double perovskite Ba2InTaO6
functional: HSE06@PBE
calculated E_g: 6.14 eV

In4AlSb5 (Imm2)
functional: DFT-PBE
calculated E_g: 0.00 eV

MnPtNi2 (C2/m)
functional: LAK
calculated E_g: 0.00 eV

Li3N (P6/mmm), +0.5% uniaxial strain along [0001]
functional: GW (G0W0 from PBEsol)
remark: doubtful: the differences between the cells may be largely numerical noise or rounding
calculated E_g: 1.85 eV
experiment: unstrained Li3N (hexagonal alpha-Li3N, P6/mmm): band gap 2.18 eV (single crystal, optical measurement)

GaAlBN3 (P3m1)
functional: HSEsol
calculated E_g: 4.07 eV

HfSSe (P3m1), uniaxial strain ε = +2% along [11-20]
functional: DFT-r2SCAN
calculated E_g: 0.89 eV

K2AgGaCl6 (Fm-3m), -1% biaxial strain in the (111) plane
functional: HSE06@PBE
calculated E_g: 2.04 eV

Ge3STe2 (P-3m1)
functional: HSE06@PBE
calculated E_g: 0.62 eV

MgO (P4/mmm)
functional: rVV10
calculated E_g: 1.57 eV
experiment: MgO (Fm-3m): band gap 7.6 eV

NaMnAsO4 (Pnma)
functional: DFT (LDA)
remark: not the ground state
calculated E_g: 0.50 eV

TlInNb2S4Se4, 2D sheet
functional: DFT-PBE
calculated E_g: 0.00 eV

MgSnZn2O4 (P-42m)
functional: PBE0@PBE
calculated E_g: 2.14 eV

SrCaNCl (R3m), +1.2% biaxial strain in the (0001) plane
functional: HSE06@PBE
calculated E_g: 3.32 eV

Sn3S5Se (P3m1), under 0.5 GPa
functional: HSE06@PBE
calculated E_g: 1.44 eV

LuCo3B2 (P6/mmm), on the lattice of LuOs3B2
functional: DFT-r2SCAN
calculated E_g: 0.00 eV

PbHgF3 (R3c), on the lattice of CaHgF3
functional: DFT-PBEsol
calculated E_g: 0.00 eV

ordered Ga0.5Al0.5Sb (P-4m2)
functional: PBE0
remark: doubtful: the step to a band edge, which was taken from another method's bands, may not hold here
calculated E_g: 1.53 eV

InGa3Al2As6 (P3m1)
functional: HSE06+D3(BJ)
calculated E_g: 1.11 eV

zinc blende Si0.5Ge0.5, under 1 GPa
functional: GFN1-xTB (tight binding)
calculated E_g: 0.31 eV
experiment: Si0.5Ge0.5 (alloy, amorphous): optical gap 1.45 eV (film, hydrogenated a-Si,Ge:H, about 50 at.% Ge, glow discharge, Tauc plot)

Ba2SrSO6 (Fm-3m)
functional: WC
calculated E_g: 3.66 eV

Lu2AgGa (P4/mmm), under 6 GPa
functional: PBE+SOC
calculated E_g: 0.00 eV

rock salt SnSb (Fm-3m), uniaxial strain ε = -1% along [001]
functional: DFT-r2SCAN
calculated E_g: 0.00 eV
experiment: unstrained SnSb (phase not stated): band gap 0 eV (a metal, no gap)

KNaO (F-43m), at 20 GPa
functional: PBE+D3(BJ)
calculated E_g: 2.85 eV

ReIrCu2N6 (R-3), under 16 GPa
functional: optB88-vdW
calculated E_g: 0.00 eV